Simulation summary

[PBEsol] Nb3WO8 (P2/m), -3% uniaxial strain along [010] (remark: doubtful): strain energy = 10.59 meV atom⁻¹
[PET-OMAD-S (machine-learned potential)] Ge3C5 (P-43m): mean atomic volume = 10.1 Å3/atom
[PBE0@PBE] Zr3GeO8 (Immm), -2% axial strain in the [010] direction: calculated direct gap Eg,dir = 4.647 eV
[HSE06] SrPbZr2O6 (P4/mmm): calculated direct gap Eg,dir = 4.413 eV
[GFN1-xTB (tight binding)] InGa3N3As (P3m1) (remark: without LO-TO splitting): maximum zone-center phonon frequency (no LO-TO splitting) = 474 1/cm
[rSCAN] argutite (GeO2), -1.2% axial strain in the [001] direction: strain energy = 2.181 meV atom⁻¹, longitudinal stress in uniaxial tension (+) or compression (−) = -5.901 GPa
[PBE] Pb2TiSnO6 (Pmm2) (remark: doubtful: it includes the strain energy of another functional's geometry): ΔHf = -1.76 eV atom⁻¹
[r2SCAN+rVV10] VS2 (P-3m1): mean atomic volume = 17.1 Å3/atom
[r2SCAN] BaGa2ZrO6 (P4/mmm): conduction-band effective mass = 0.68 m₀
[vdW-DF-cx] In4S3Te3 (Cm) (remark: doubtful: the gap is so narrow that the bands may be crossed or inverted): calculated direct gap Eg,dir = 0.190 eV
[PET-OMat-S+D3(BJ) (machine-learned potential)] Cu2InGaO4 (P-3m1), shear strain of +4.5% between the [11-20] and [1-100] directions: strain energy = 3.792 meV atom⁻¹, shearing stress (τ) = 2.204 GPa
[PET-OMat-S (machine-learned potential)] alpha-CsPbCl3: ΔHf = -1.70 eV atom⁻¹
[PBEsol] zinc-blende BeSe (F-43m), -3.6% uniaxial strain along [111]: lowest zone-centre optic mode frequency (negative when imaginary) = 517.8 1/cm, orientationally averaged electronic relative permittivity εr,∞ = 6.172, direction-averaged n(0) = 2.484, linear birefringence (e-ray index minus o-ray index) = -0.027; vs experiment: unstrained BeSe (F-43m): electronic permittivity = 6.1
[PBEsol] Mn6AgZnN2 (P4/mmm): DOS near EF (about ±0.2 eV) = 0.796 states/eV per atom, spin polarisation near the Fermi level = -16.48 %, highest spin magnetic moment among all atomic sites = 3.192 μ_B
[SevenNet-l3i5 (machine-learned potential)] PtPdSi (Pm), +1.5% (001) biaxial strain: mean atomic volume = 14.8 Å3/atom
[RPBE] K2OsF5Br (I4mm): mean atomic volume = 22.8 Å3/atom
[PBE] FePtNi2 (Pmm2): magnetization M = 1.19 μB/atom
[PET-MAD-S 1.6 (machine-learned potential)] LiC (Immm), -1.5% axial strain in the [001] direction: strain energy = 0.771 meV atom⁻¹, longitudinal stress in uniaxial tension (+) or compression (−) = -1.353 GPa
[HSE06@PBE] MgCdSn2O6 (R3), P = 9 GPa: calculated bandgap = 3.42 eV
[PET-OMat-S (machine-learned potential)] TaNbMoP3 (P3m1): elastic constant C44 = 181.7 GPa, Poisson's ratio νH in the Hill approximation = 0.237, longitudinal sound velocity vl (polycrystalline) = 6.610 km s⁻¹, isotropic aggregate VS = 3.881 km s⁻¹, θD from elastic constants = 513.5 K
[MACE-MPA-0+D3(BJ) (machine-learned potential)] In3GaP4 (P-43m), -1% axial strain in the [110] direction (remark: without LO-TO splitting): maximum zone-center phonon frequency (no LO-TO splitting) = 331 1/cm
[PBEsol+D3(BJ)] InSe, sheet: ionization potential = 6.07 eV
[PBE] TaCu5 (R-3c): mean atomic volume = 13.0 Å3/atom
[HSEsol] Zn3SeTe2 (Imm2): calculated bandgap = 1.91 eV
[PW91] wurtzite CdTe, ε = -1.5% along [0001], all other strain components zero: calculated direct gap Eg,dir = 0.637 eV; vs experiment: CdTe (P63mc): band gap = 1.47 eV (film, UV-Vis absorption)
[r2SCAN] TiHf2NbSi8 (Pmm2): mean atomic volume = 15.3 Å3/atom
[Tersoff (force field)] GeSi2 (I-4m2), +0.5% (001) biaxial strain: mean atomic volume = 21.0 Å3/atom
[PBEsol] Hf3Si3N8 (Pm): density = 6.534 g/cm^3, average distance from each atom to its closest neighbor = 1.819 Å, lattice parameter along the a axis = 8.088 Å, unit-cell edge length b = 3.145 Å, length of lattice vector c = 8.158 Å, β (conventional cell) = 116.3 deg
[PBEsol] FeCoSi4 (R-3m), +2.4% biaxial strain in the (0001) plane (remark: doubtful): strain energy = 12.05 meV atom⁻¹
[PBEsol] Ga2S2Te (I4_1md), (001) plane strained biaxially by +2.4%, remaining dimensions unchanged: average distance from each atom to its closest neighbor = 2.356 Å, distance from sulfur to the closest atom in its first coordination shell = 2.300 Å, maximum first-shell bond length around sulfur = 2.355 Å
[r2SCAN+D3(BJ)-ATM] trigonal Te (P3121): Voigt–Reuss–Hill shear modulus = 14.67 GPa, Young's modulus (Voigt–Reuss–Hill average) = 35.74 GPa, elastic constant C11 = 28.57 GPa, elastic constant C12 = 6.91 GPa, elastic constant C13 = 20.98 GPa; vs experiment: shear modulus = 15.7 GPa (A8), Young's modulus = 41 GPa, C11 = 34.4 GPa (single crystal), C12 = 8.6 GPa (trigonal, adiabatic), C13 = 24.9 GPa (trigonal, single crystal, 298 K)
[PBE+D3(BJ)] Bi2TeSe (P3m1), +0.5% uniaxial strain along [11-20]: mean atomic volume = 31.2 Å3/atom